Relaxed structures from a DFT study of In2O3 (Ia-3) with Br on 4.17% of the O sites (1.9×10²¹ cm⁻³); periodic array of neutral dopants, at the undoped r2SCAN lattice

They can include metastable forms, forms that only their symmetry keeps from distorting, and reference structures, such as a clean host or a free molecule. Many lattices were held, and may come from another functional.

A doped cell (1 Br, 16 In and 23 O atoms), relaxed in r2SCAN on the undoped crystal's lattice:
40
Lattice="-5.0784 5.0784 5.0784 5.0784 -5.0784 5.0784 5.0784 5.0784 -5.0784" pbc="T T T"
In 2.834 5.064 -2.571
O 3.978 3.525 -1.44
O 6.035 1.44 -1.33
O 1.423 1.336 -0.987
O 3.661 6.344 -1.008
In 5.074 4.823 -0.266
In 0.044 0.013 0.013
In 5.094 -0.008 0.015
In 7.574 2.176 0.04
In 2.503 2.86 0.03
In 0.001 5.105 0.074
O 3.666 1.358 0.947
O 1.444 6.413 0.988
O -0.975 1.432 1.329
O 0.958 3.645 1.347
O 4.063 -1.367 1.431
O 1.327 -0.994 1.431
O 6.402 0.965 1.424
O 3.751 4.118 1.365
O -1.378 6.081 1.4
In 5.1 2.575 2.162
In 0.009 7.589 2.169
In 2.866 0.029 2.487
In 2.235 5.102 2.519
In 0.015 2.507 2.869
In 4.917 -2.367 3.23
O 1.379 0.977 3.607
O 6.391 -0.919 3.726
O 4.237 1.376 3.663
O 6.092 3.637 3.747
O -1.28 4.049 3.705
O 3.722 6.073 3.698
O 1.474 3.775 4.048
O 3.514 -1.225 4.252
In 2.811 2.342 4.804
In -2.499 2.834 5.108
O 3.696 3.777 6.011
O 1.416 -1.308 6.058
Br 0.797 1.698 6.279
In 2.301 -0.078 7.687
